Computed values

With r2SCAN+rVV10, we obtain for Na2CuF4 (P21/c) an E_form of -2.5 eV per atom.
Calculations on rhombohedral AlCrO2 (R-3m, rhombohedral) with r2SCAN+U yield a volume of 10 Å3/atom.
With DFT-PBE, we obtain for triclinic GeO2 (P1, triclinic) an E_form of -1.4 eV per atom. Experimentally, GeO2 (amorphous) has a formation enthalpy of -128.3 kcal/mol (298 K, glass).
Calculations on hexagonal Hg (P6/mmm, hexagonal) (nonmagnetic calculation) with DFT-PBE yield a ρ_calc of 11.26 g/cc, a cohesion energy of 0.18 eV per atom and a density of states at the Fermi energy of 0.14 per eV per atom. Experimentally, Hg (rhombohedral, R-3m) has a density of 14.382 g/cm³. Experimentally, Hg (solid, R-3m) has a cohesive energy of 0.65 eV per atom (heat of sublimation to atoms).
Calculations on tetragonal BaB8C (P4/mmm, tetragonal) with DFT-PBE yield a compression modulus of 152 GPa.
Calculations on Co4H (P63/mmc) with DFT (r2SCAN) yield a volume of 9 Å3/atom.
With DFT (r2SCAN), we obtain for hexagonal V2CrB6 (P6/mmm, hexagonal) a net magnetic moment μ of 0.2 μB per atom.
With DFT (r2SCAN), we obtain for tetragonal BaMgGe (P4/nmm, tetragonal) an E_form of -0.6 eV per atom.
With DFT (r2SCAN), we obtain for tetragonal Ru3ZnP2 (P-4m2, tetragonal) an E_form of -0.3 eV per atom.
Calculations on orthorhombic WOsB (Ima2, orthorhombic) with DFT (r2SCAN) yield a shear modulus of 143.1 GPa and a Young's modulus E of 381 GPa.
With DFT (r2SCAN), we obtain for hexagonal LuPdIn (P-62m, hexagonal) a shear modulus of 32 GPa and a Young's modulus E of 87 GPa.
With DFT (r2SCAN), we obtain for orthorhombic Mg2Ti3NbSn2 (Pmm2, orthorhombic) a volume of 19 Å3/atom.
Calculations on orthorhombic RbTh2Se6 (Immm, orthorhombic) with DFT (r2SCAN) yield a compression modulus of 40 GPa.
With DFT (r2SCAN), we obtain for tetragonal Ca2C2S (P4/nmm, tetragonal) a ρ_calc of 2.39 g/cc, an energy above the convex hull of competing phases of 70 meV per atom and a cohesion energy of 5.52 eV per atom.
With DFT (r2SCAN), we obtain for tetragonal LaRhTl5 (P4/mmm, tetragonal) a ρ_calc of 11.54 g/cc, an energy above the convex hull of competing phases of -6 meV per atom, a cohesion energy of 3.12 eV per atom and a density of states at the Fermi energy of 0.37 per eV per atom.
Calculations on hexagonal K2RuO4 (P-62m, hexagonal) with DFT (r2SCAN) yield a ρ_calc of 3.69 g/cc and a cohesion energy of 4.24 eV per atom.
With DFT-PBEsol, we obtain for LiPd3 (Pm-3m) a ρ_calc of 9.75 g/cc and a density of states at the Fermi energy of 1.01 per eV per atom.
With DFT (r2SCAN), we obtain for rhombohedral BaEuO2 (R-3m, rhombohedral) (remark: the magnetic order is undecided) a net magnetic moment μ of 1.7 μB per atom.
Calculations on orthorhombic IrPSe (Pca21, orthorhombic) with hybrid DFT (HSE06) yield a calculated E_g^dir of 2.84 eV.
Calculations on tetragonal SrBe2P2 (I4/mmm, tetragonal) with HSEsol yield an E_form of -0.8 eV per atom.
With GW (G0W0@r2SCAN), we obtain for NaLiSnTe2 (P4/nmm) (start: r²SCAN) a calculated energy band gap of 1.1 eV.
With r2SCAN+rVV10, we obtain for Sr2Lu2S5 (C2/m) an E_form of -2.4 eV per atom.
With DFT (r2SCAN), we obtain for hexagonal BaHgPb (P63/mmc, hexagonal) a ρ_calc of 8.47 g/cc, a cohesion energy of 2.41 eV per atom and a density of states at the Fermi energy of 0.07 per eV per atom.
Calculations on B2 LiPd with DFT-PBE yield a volume of 13 Å3/atom. In the lab, it shows a volume of 13.31 Å³/atom (diffraction).